When MoNbCN [C2] is calculated with PBEsol, the minimum first-shell distance around C is 2.156 Å and the longest C–X distance (X = first-shell neighbor) is 2.234 Å.
We ran PBEsol on an atomically thin sheet of PtTiSe₂Te₂ (+1% uniaxial strain along the shortest lattice vector) (remark: doubtful) and found that its vacuum work function is 4.33 eV.
We ran SevenNet-0 (machine-learned potential) on CsIF₂ [R3̄m] (remark: without LO-TO splitting) and found that its highest Γ-point phonon frequency is 349 cm⁻¹.
We ran LDA on orthorhombic silicon diselenide (+3% (100) biaxial strain) (remark: doubtful: it relaxed to a cell whose proportions differ from the given one's by over 8%) and found that its volume is 26.4 Å3/atom. When unstrained SiSe2 (Ibam) is measured, the volume is 28.28 Å³/atom (diffraction).
When Fe2PtNi5 [Pmmm] (on the lattice of Fe2CoNi5) is calculated with PBE, the average nearest-neighbour interatomic distance is 2.457 Å and the ⟨dNN⟩ (Pt site, 12-fold coordination) is 2.541 Å.
When NiNa₂O₂ [I4/mmm] is calculated with PET-OMat-S (machine-learned potential) (remark: not the ground state), the K0 is 46 GPa.
We ran PBEsol on LuTaO₄ (lutetium tantalate) [Cmmm] and found that its K0 is 201 GPa.
We ran r2SCAN on K₂TeI₆ (potassium hexaiodotellurate) [Fm3̄m] and found that its calculated band gap Eg is 1.48 eV. Experimentally, K2TeI6 (P21/c) has an optical gap of 1.38 eV (optical).
We ran SCAN on InTaScC [P6̄m2] (P6̄m2 configuration, 33% heteroatomic pairs) and found that its average DOS within approximately ±0.4 eV of the Fermi level is 0.324 states/eV per atom.
When C11b molybdenum disilicide (under 12 GPa pressure) is calculated with PET-OMAD-S (machine-learned potential), the wavenumber of the lowest-lying optical phonon at the Brillouin zone centre (negative if imaginary) is 305.8 cm⁻¹.
When NbBiSn₂O₆ [Pmm2] is calculated with rVV10, the volume is 17.1 Å3/atom.
When Tl₃ClBr₂ [P6̄m2] (-2.4% (0001) biaxial strain) is calculated with PET-MAD-S 1.6 (machine-learned potential), the wavenumber of the lowest-lying optical phonon at the Brillouin zone centre (negative if imaginary) is 26.93 cm⁻¹.
When Au3AgIn [P3m1] (+1% biaxial strain in the (0001) plane) is calculated with PET-OMat-S (machine-learned potential), the E_strain is 1.500 meV/atom and the average in-plane stress (tensile positive) is 1.172 GPa.
When Sc₃Al₂N₅ [Immm] is calculated with PET-OMAD-S (machine-learned potential), the K0 is 218 GPa.
When Pt₂Si (diplatinum silicide) [Fm3̄m] is calculated with PBE, the crystallographic density Dx is 14.69 g/cm3, the average nearest-neighbour interatomic distance is 2.485 Å, the a-axis length is 5.740 Å and the ⟨dNN⟩ (Pt site, 4-fold coordination) is 2.485 Å. In experiments on Pt2Si (α, ZrH2 type, I4/mmm), the density is 15.196 g/cm³ (at 34 at.% Si, X-ray density).
We ran HSEsol on PbAg₄P₁₀ [R3m] (remark: doubtful: the step to a band edge, which was taken from another method's bands, may not hold here) and found that its calculated band gap Eg is 0.47 eV.
We ran PET-OMAD-S+D3(BJ) (machine-learned potential) on HfZrO₄ (HZO) [Cmmm] (+3% uniaxial deformation along [001]) and found that its volume is 12.5 Å3/atom.
When In₃B₃P₅As [P3m1] (+2% strain along the [0001] axis, no transverse cell relaxation) is calculated with MACE-MPA-0 (machine-learned potential), the E_strain is 4.199 meV/atom and the uniaxial stress (tension positive) is 3.466 GPa.
We ran mBJ+SOC on Cs2SiF6 [Fm-3m] (at 5 GPa) and found that its calculated minimum vertical band gap is 11.05 eV.
When MoP (molybdenum phosphide) [P6̄m2] (-3% (101̄0) biaxial strain) is calculated with r2SCAN, the volume is 13.9 Å3/atom. In the lab, unstrained MoP (P-6m2) shows a volume of 14.35 Å³/atom (diffraction).
We ran PET-OMAD-S (machine-learned potential) on hcp iron [P6₃/mmc] and found that its volume is 9.8 Å3/atom. Experimentally, Fe (Im-3m) has a volume of 11.78 Å³/atom (diffraction).
When TiSiO₄ (titanium orthosilicate) [P2] (-1.2% uniaxial deformation along [010]) is calculated with r2SCAN (remark: doubtful), the electron effective mass is 1.86 mₑ.
We ran PBE on beta-quartz silica (+0.8% (112̄0) biaxial strain) and found that its volume is 14.1 Å3/atom. Experiment gives unstrained SiO2 (P6222) a volume of 13.23 Å³/atom (diffraction).
We ran PBEsol on ZrTi₅CrN₇ [I4mm] (+1.2% shear deformation between [001] and [100]) and found that its average DOS within approximately ±0.4 eV of the Fermi level is 0.416 states/eV per atom, its spin polarization around the Fermi energy is 1.54 %, its maximum spin magnetic moment on a single atom is 1.886 μB, its E_strain is 0.613 meV/atom and its shear stress τ is 1.694 GPa.